Computed values

* ordered InSb<sub>0.5</sub>P<sub>0.5</sub> in P-4m2: PET-OMAD-S (machine-learned potential) mean atomic volume 30 Å³/atom
* Al4N3P in Pm, -1.5% biaxial strain in the (001) plane: TPSS total energy per atom referenced to zero strain 5.326 meV atom⁻¹, average of the two in-plane principal stresses (tension taken as positive) -4.472 GPa
* Ba<sub>2</sub>HfTaO<sub>6</sub> in Fm-3m: rMS-RPBEl calculated band gap 0.0 eV
* zinc-blende BP in F-43m, +2% uniaxial strain along [110]: r2SCAN meta-GGA calculated minimum direct band gap 3.349 eV [measured: BP (F-43m): smallest direct gap 4.25 eV (film, photo- and electroreflectance)]
* Al<sub>2</sub>Se<sub>5</sub> in I4/m, biaxial ε<sub>∥</sub> = +1%, (001) plane: r2SCAN meta-GGA (001) out-of-plane strain -0.296 %
* CaPd<sub>2</sub>Pb in Immm: HISS N(E) within ~0.4 eV of E<sub>F</sub> 0.372 states/eV per atom
* MgCuInSn in P3m1: PET-MAD-S 1.6 (machine-learned potential) (remark: without LO-TO splitting) highest-frequency Γ mode without LO–TO splitting 229 1/cm
* ordered Ba<sub>0.8</sub>Ca<sub>0.2</sub>Te in I4/mmm, biaxial ε<sub>∥</sub> = +0.8%, (110) plane: DFT (PBEsol) mean atomic volume 40 Å³/atom